Computed values

1. trigonal Sn2CaS3 (space group P-3m1, no. 164): OFR2 electron band mass 0.22 m₀
2. Co5Ga6 (space group Immm), +1% uniaxial strain along [100]: r2SCAN strain energy Es 0.894 meV per atom, σ (uniaxial, tension positive) 2.486 GPa
3. orthorhombic CZSiS (space group Pmn2_1, no. 31): PBEsol mean atomic volume 17.7 Å^3/atom [experiment: volume 18.26 Å³/atom (296 K, diffraction)]
4. triclinic C9H5N (space group P-1, no. 2), +3% biaxial strain parallel to (010): r2SCAN+rVV10 (remark: doubtful: the cell may not be fully relaxed) electron band mass 2.02 m₀
5. tetragonal RuHf2Ge2 (space group P4/mbm, no. 127): HSE06 heat of formation -0.81 eV/atom
6. HfSSe, sheet: HSE06@PBE theoretical VBM–CBM gap 1.73 eV
7. Co5Al4Si (space group P4/mmm): PET-OMat-S (machine-learned potential) minimum optical phonon frequency ω_min at the Γ point (imaginary modes negative) 99.46 1/cm
8. tetragonal Ga4Mn2Sc (space group I4/mmm, no. 139): vdW-DF-cx (remark: doubtful: it includes the strain energy of another functional's geometry) heat of formation -0.29 eV/atom
9. rhombohedral NiSrSb2O6 (space group R3, no. 146): r2SCANh theoretical VBM–CBM gap 3.46 eV
10. orthorhombic dicobalt boride (space group Fddd, no. 70): PBEsol heat of formation -0.31 eV/atom
11. TaPt2Cu (space group P4/mmm): mBEEF DOS near EF (about ±0.2 eV) 0.513 states/eV per atom, average vF 5.633 10⁵ m/s
12. tetragonal VNbY2O8 (space group I-4m2, no. 119): PBEsol mean atomic volume 13.7 Å^3/atom
13. rhombohedral Zn2Sn3Te5 (space group R-3m, no. 166), keeping the Pb3Zn2Te5 lattice: optPBE-vdW DOS near EF (about ±0.2 eV) 0.168 states/eV per atom
14. rhombohedral SnInPd4Mn2 (space group R-3m, no. 166), antiferromagnetic order between adjacent (0001) planes: PBEsol crystal density 10.12 g/cm^3, average nearest-neighbour interatomic distance 2.718 Å
15. cubic PdCoTi6 (space group Pm-3, no. 200): MS-PBEl heat of formation -0.24 eV/atom
16. PbMg5Se6 (space group C2/m): PBEsol crystal density 5.112 g/cm^3, average nearest-neighbour interatomic distance 2.704 Å, lattice parameter a 6.836 Å, cell parameter along the b axis 11.85 Å, c lattice constant 6.829 Å, interaxial angle β in the conventional cell 109.5 degrees
17. monoclinic sodium octafluorotantalate (space group C2/c, no. 15), +2% biaxial strain parallel to (100): PET-OMat-S+D3(BJ) (machine-learned potential) mean atomic volume 12.8 Å^3/atom [experiment: unstrained Na3TaF8 (C2/c): volume 12.42 Å³/atom (diffraction)]
18. Ge (space group C2/m): r2SCAN crystal density 5.069 g/cm^3, average nearest-neighbour interatomic distance 2.440 Å, lattice parameter a 14.43 Å, cell parameter along the b axis 4.022 Å, c lattice constant 6.607 Å, interaxial angle β in the conventional cell 96.81 degrees [experiment: Ge (cubic, Fd-3m): density 5.323 g/cm³ (298 K)]
19. tetragonal Ni2PtWGe2 (space group P4mm, no. 99): PET-OMat-S (machine-learned potential) heat of formation -0.08 eV/atom
20. trigonal SnW2S6 (space group P3m1, no. 156), -3% biaxial strain parallel to (0001): r2SCAN+D3(BJ) εzz (z normal to the (0001) plane) 1.294 %
21. rhombohedral Zr3TiC3 (space group R3m, no. 160): PET-MAD-S 1.6 (machine-learned potential) mean atomic volume 14.3 Å^3/atom
22. orthorhombic NbV2B4 (space group Immm, no. 71): PET-OMat-S (machine-learned potential) (remark: without LO-TO splitting) highest optical phonon frequency at Γ 772 1/cm
23. Rh2AuGe (space group Fm-3m), on the lattice of Rh2CuGe: rSCAN theoretical VBM–CBM gap 0.00 eV
24. trigonal Cu4Ti3Nb2 (space group P-3m1, no. 164), keeping the Nb2Ti3Mo4 lattice: PBEsol DOS near EF (about ±0.2 eV) 1.514 states/eV per atom, single-crystal elastic constant C11 139.6 GPa, single-crystal elastic constant C12 97.38 GPa, single-crystal elastic constant C13 79.08 GPa, single-crystal elastic constant C33 162.5 GPa, single-crystal elastic constant C44 18.00 GPa